Calculated properties

2H-GaP / HSE06 hybrid DFT / computed band gap E<sub>g</sub>: 2.10 eV; vs measured: GaP (P63mc): band gap = 2.19 eV (nanostructure, film, 10 K, photoluminescence excitation)
27R-SiC in R3m / GGA-PBEsol / unit cell dimension a: 3.080 Å / cell length c: 68.04 Å / density: 3.216 g/cm^3 / average nearest-neighbor distance: 1.886 Å / d<sub>min</sub>(C–first shell): 1.885 Å / maximum first-shell C–neighbour separation r<sub>max</sub>: 1.895 Å; vs measured: a = 3.073, c = 67.86 Å (27R), density = 3.21 g/cm³ (27R)
MoSTe in R3m, under biaxial strain of -1.2% in the (0001) plane / vdW-DF-cx / strain energy per atom: 4.361 meV per atom / direction-averaged in-plane stress σ<sub>ip</sub> (positive for tension): -2.716 GPa
tetragonal perovskite PbTiO<sub>3</sub>, -2.25% [001] uniaxial strain / SevenNet-0 (machine-learned potential) / V/N: 14.0 Å³ per atom; vs measured: unstrained PbTiO3 (P4mm): volume = 12.63 Å³/atom (diffraction)